Within vdW-DF-C09, the (11-20) surface of SnGeSeTe (R3m) (6.4 Å film) is found to have a VBM depth below vacuum of 4.81 eV.

Within HSE06, a (010)-oriented surface of RuAs₄ (#14) (slab thickness = 7.6 Å) is found to have a VBM depth below vacuum of 5.06 eV.

Within LDA, a (001)-oriented surface of tetragonal barium peroxide (slab thickness = 10.4 Å) is found to have a VBM depth below vacuum of 4.74 eV.

A (001)-oriented surface of Mg₂ZnO₃ (#71) (slab thickness = 4.5 Å) was studied in PBEsol, where its VBM depth below vacuum equals 3.96 eV.

Within PBEsol, a (110)-oriented surface of gamma-copper(I) iodide (slab thickness = 10.6 Å) is found to have a VBM depth below vacuum of 4.63 eV. In experiments on CuI (F-43m), the ionisation energy is 6 eV (photoemission threshold).

Within revPBE, the (11-20) surface of CaAl2PbSi (P3m1) (8.7 Å film) is found to have a VBM depth below vacuum of 3.34 eV.

A (110)-oriented surface of TiSnS₄ (#74) (slab thickness = 5.0 Å) was studied in r²SCAN, where its VBM depth below vacuum equals 6.23 eV.

A (0001)-oriented surface of SiGe (#187) (hydrogen-terminated film, 12.9 Å thick) was studied in r²SCAN, where its VBM depth below vacuum equals 4.49 eV.

Within LDA, a 2D sheet of In₂SeS (#164) (2-layer stack) is found to have a VBM depth below vacuum of 6.12 eV.

Within LDA, a sheet of α-GeSe (Pnma) (3 layers) is found to have a VBM depth below vacuum of 4.76 eV. Measurements on GeSe (orthorhombic (GeS-type, Pnma)) find an ionisation energy of 5.47 eV (photoemission).

Within PBE, the (11-20) surface of In2GaN3 (P3m1) (6.8 Å film) is found to have a VBM depth below vacuum of 5.31 eV.

The (11-20) surface of SnGe2SSe2 (P3m1) (5.9 Å film) was studied in PBEsol, where its VBM depth below vacuum equals 4.59 eV.

Within rVV10, a 2D sheet of 1T-hafnium diselenide (4-layer stack) is found to have a VBM depth below vacuum of 5.51 eV.

Within HSE06@PBE, the (010) surface of Pt2GeCO2 (Pc) (10.8 Å film) is found to have a VBM depth below vacuum of 6.56 eV.

A (110)-oriented surface of B3 aluminum phosphide (slab thickness = 15.5 Å) was studied in HSE06@PBE, where its VBM depth below vacuum equals 6.20 eV.

The (100) surface of In5P4As (I-4m2) (8.5 Å film) was studied in PBE, where its VBM depth below vacuum equals 5.12 eV.